Crystal	Symmetry	Case	Method	Remark	Result	experiment
Na2Zn2CSe	P4mm	-	GGA-PBEsol	-	C13 -0.82 GPa; C33 34.51 GPa; C44 12.06 GPa; Poisson's ratio (Hill) 0.199; longitudinal wave velocity of the polycrystalline aggregate 3.644 km s⁻¹; v_t (polycrystal) 2.234 km s⁻¹	-
L12 TiAl3	Pm-3m	-	GGA-PBEsol	-	B_0 113 GPa	TiAl3 (tI8, I4/mmm): bulk modulus = 105.6 GPa (polycrystal, average of single-crystal constants)
ScInAl2O6	R3, #146	-	GGA-PBE	-	calculated direct gap E_g,dir 3.585 eV	-
ZrCo4Al8	I4/mmm	-	SevenNet-0 (machine-learned potential)	-	mean atomic volume 13.9 A^3/atom	-
Ge3Sb2Se3Te3	C2/m	+2.4% biaxial strain in the (001) plane	GGA-PBEsol	-	cell parameter a 13.36 angstrom; lattice constant b 5.877 angstrom; c 8.066 angstrom; theoretical density 6.027 g/cm³; mean nearest-neighbor separation 2.796 angstrom; shortest Te–neighbor distance in the first coordination shell 2.875 angstrom	-
anti-Ruddlesden-Popper Sr4P2O	I4/mmm, #139	-	GGA-PBE	-	VRH shear modulus G 33.41 GPa; VRH Young's modulus 82.03 GPa; C11 111.0 GPa; C12 16.63 GPa; C13 24.83 GPa	-
rhombohedral Sb	R-3m	+0.75% biaxial strain in the (11-20) plane	GGA-PBEsol	-	cell parameter a 4.333 angstrom; c 11.11 angstrom; theoretical density 6.757 g/cm³; mean nearest-neighbor separation 2.918 angstrom; shortest Sb–neighbor distance in the first coordination shell 2.918 angstrom; longest Sb–neighbour distance in the first coordination sphere 3.328 angstrom	unstrained Sb (A7, R-3m): a = 4.307, c = 11.273 Å (299 K); unstrained Sb (R-3m): density = 6.69 g/cm³ (300 K)
6H-GeC	P63mc	started as P63mc (form 2)	DFT-LDA	-	theoretical density 6.051 g/cm³; mean nearest-neighbor separation 1.960 angstrom; cell parameter a 3.200 angstrom; c 15.72 angstrom; minimum distance from Ge to any other atom 1.960 angstrom	-
Pd5CoSn2	Pmm2, #25	at 2.5 GPa	GGA-PBE	-	total DOS at the Fermi energy 0.565 states/eV per atom; spin polarization near E_F -33.40 %; maximum site-projected spin moment 1.699 μ_B	-
FePt3Si4	R3, #146	-	GGA-PBEsol	-	DOS within ~0.2 eV of E_F 0.441 states/eV per atom	-
B2 RhIn	-	-	r²SCAN	-	DOS within ~0.2 eV of E_F 0.521 states/eV per atom; ⟨v_F⟩ 3.991 10⁵ m/s	-
RuRhCo2	Cm	+1% biaxial strain in the (010) plane	GGA-PBE	-	mean atomic volume 12.6 A^3/atom	-
Fe8Co3Si5	Pm-3m, #221	-	GGA-PBE	-	cell parameter a 5.558 angstrom	-
NaLaHf2O6	I-42m, #121	-	MACE-MPA-0 (machine-learned potential)	-	minimum optical phonon frequency ω_min at the Γ point (imaginary modes negative) -125.2 cm^-1	-
LaIr3GeSi	P6/mmm	-4.5% biaxial strain in the (0001) plane	GGA-PBEsol	-	ε_⊥ (normal to the (0001) plane) 3.388 %	-
Cu3Au-type NbIr3	-	-	GGA-PBEsol	-	DOS within ~0.2 eV of E_F 0.389 states/eV per atom; ⟨v_F⟩ 6.103 10⁵ m/s; VRH shear modulus G 221.8 GPa; VRH Young's modulus 549.1 GPa; C11 569.4 GPa; C12 238.7 GPa	-
RuPt	P-6m2, #187	at 4 GPa	rev-vdW-DF2	-	mean atomic volume 14.5 A^3/atom	-
Fe7Ni	C2/m, #12	-	GGA-PBE	-	net spin moment 2.23 μ_B/atom	-
Ag	-	-	WC	-	⟨v_F⟩ 14.13 10⁵ m/s	-
Ga3Al5N8	Pm, #6	-	GGA-PBEsol	without LO-TO splitting	ω_max(Γ) 785 cm^-1	-
HfZrSi2O8	I-4m2, #119	-2% biaxial strain in the (110) plane	GGA-PBEsol	-	cell parameter a 6.604 angstrom; c 5.854 angstrom; theoretical density 5.910 g/cm³; mean nearest-neighbor separation 1.705 angstrom; shortest O–neighbor distance in the first coordination shell 1.622 angstrom; longest O–neighbour distance in the first coordination sphere 1.623 angstrom	-
CaCdCo4O8	F-43m, #216	-	GGA-PBE	-	m_e* 0.94 m_0	-
AuGa2	Fm-3m, #225	-	RPBE	without LO-TO splitting	ω_max(Γ) 127 cm^-1	-
β-RuTa	-	-	optB88-vdW	-	mean atomic volume 16.0 A^3/atom	volume = 16.19 Å³/atom (diffraction)